Computed values

Task: estimate the r²SCAN+U result for SrLaAlVO6 (space group I-4m2).
Answer: volume 11.2 Å³/atom

Q: What does r²SCAN give for Ti2In2N (space group #166)?
A: The density is 6.84 g cm⁻³, the energy relative to competing phases is 35 meV atom⁻¹, the energy of cohesion is 4.72 eV/atom and the DOS at E_F is 0.57 per eV per atom.

Q: What does r²SCAN+rVV10 give for In2SnBi(100) (space group #99)?
A: The surface energy is 0.49 J/m2.

Task: estimate the PBEsol result for Sc4Ru3Sn (space group #123).
Answer: density 7.25 g cm⁻³, energy relative to competing phases 36 meV atom⁻¹ and DOS at E_F 0.62 per eV per atom

Task: estimate the r²SCAN, averaged at 300 K, over all directions result for LiCuAl2S4 (space group #82).
Answer: mean hole effective mass m_h* 5.85 mₑ

Task: estimate the r²SCAN result for CaV3Sb4 (space group #69).
Answer: formation energy -0.42 eV/atom

Q: What does r²SCAN give for AgSb2O6 (space group #12)?
A: The volume is 12.8 Å³/atom.

Task: estimate the r²SCAN result for Ba3HfTi2N6 (space group #129).
Answer: density 6.41 g cm⁻³, energy relative to competing phases 8 meV atom⁻¹ and energy of cohesion 5.75 eV/atom

Q: What does r²SCAN+rVV10 give for SrAu2F8 (space group #126)?
A: The energy barrier for interlayer sliding is 0.33 meV/Å^2 and the sliding barrier ΔE_slide (larger value if there are two inequivalent gaps) is 0.33 meV/Å^2.

Q: What does HSE06 give for LiTiSiO4 (space group #91)?
A: The formation energy is -2.84 eV/atom.

Task: estimate the r²SCAN result for Ba4Sb2O (space group #62).
Answer: density 5.01 g cm⁻³, energy relative to competing phases 54 meV atom⁻¹ and energy of cohesion 4.03 eV/atom

In experiments on Ga2Te5 (I4/m), the smallest direct gap is 1.36 eV (film, optical absorption corrected for scattering).
Q: What does HSE06 give for Ga2Te5 (space group #87)?
A: The computed minimum vertical gap between the valence and conduction bands is 1.56 eV.